Calculated properties

[mBEEF] Ni2LaMgAs2 (P-3m1): DOS near EF (about ±0.2 eV) = 0.465 states/eV per atom
[DFT-PBEsol] SrKP (P4/nmm): elastic tensor component C44 = 0.20 GPa, median photon energy hν for optical transitions = 3.449 eV
[DFT-HSE06] HgCd2S2Te (I-4m2): calculated band gap = 1.1 eV
[DFT-PBEsol] Pd6ScSb (P4/mmm): calculated band gap = 0.0 eV
[WC] ZrTe (P-6m2) (remark: doubtful: it includes the strain energy of another functional's geometry): ΔEf = -1.0 eV atom⁻¹
[r2SCAN-L] CoPt2Mn (I4/mmm) (remark: not the ground state; doubtful: it includes the strain energy of another functional's geometry): ΔEf = -0.2 eV atom⁻¹
[MVS] Au2RbPSe4 (I222): hole eff. mass (directional harmonic avg.) = 0.648 m_0
[DFT-r2SCAN] Mg6Rh8ZnCd (Cmmm): ΔEf = -0.4 eV atom⁻¹
[DFT-HSE06] Ni2SrP2 (I4/mmm): calculated band gap = 0.0 eV [lab value: Ni2SrP2 (Immm): band gap 0 eV (a metal, no gap)]
[PET-OMat-S (machine-learned potential)] Mo6Ta5Nb (Immm): average volume per atom = 17 Å³/atom
[DFT-HSE06] SnP2 (Pa-3) (remark: doubtful: it includes the strain energy of another functional's geometry): ΔEf = 0.0 eV atom⁻¹
[r2SCAN+rVV10] CoNiMn2 (P-6m2) (remark: doubtful: the run may have ended in a false, metastable or unconverged electronic or spin state): ΔEf = 0.3 eV atom⁻¹